MoWO6 (Amm2), +1.6% biaxial strain in the (001) plane by HSE06@PBE → calculated smallest direct gap 2.884 eV
ZrW₃TiC₅ (zirconium tungsten titanium carbide) (R3m, no. 160), biaxial ε_∥ = -2.4%, (0001) plane by PBEsol (remark: doubtful) → energy relative to the unstrained cell 18.34 meV/atom
WC-type NbN (P6̄m2, no. 187) by PBEsol → volume 11 Å³/atom; vs experiment: volume 10.44 Å³/atom (diffraction)
InGe₂TaTe₈ (Cm, no. 8), uniaxial strain ε = +1.5% along [010] by PBE+D3(BJ) → calculated band gap 0.0 eV
In₄AlP₅ (indium aluminum phosphide) (R3m, no. 160) by PBE → volume 25 Å³/atom
YScFe₄ intermetallic (F4̄3m, no. 216) by PBEsol → net magnetic moment 0.9 μB/atom
HfZr₂NbN₄ (hafnium zirconium niobium nitride) (R3m, no. 160), uniaxial strain ε = +1.5% along [0001] by PBEsol → density of states within about 0.2 eV of the Fermi level 0.369 states/eV per atom, energy relative to the unstrained cell 2.466 meV/atom, uniaxial stress, positive in tension 4.727 GPa
Cd₃ZnSe₄ (cadmium zinc selenide) (P2₁, no. 4) by PBEsol → hole mass (harmonic mean over directions) 0.183 m_e